{"compound": "cubic Cl₃CsSn", "space_group": "Pm3̄m, no. 221", "method": "r²SCAN+D4", "a [angstrom]": 5.544, "experimental value": "a = 5.589 Å (powder XRD)"}
{"compound": "L10 MnPt", "method": "DFT (r2SCAN)", "a [angstrom]": 2.836, "c lattice constant [angstrom]": 3.657, "experimental value": "a = 2.83 Å (β', CuAu I type (L1_0), primitive tetragonal cell)"}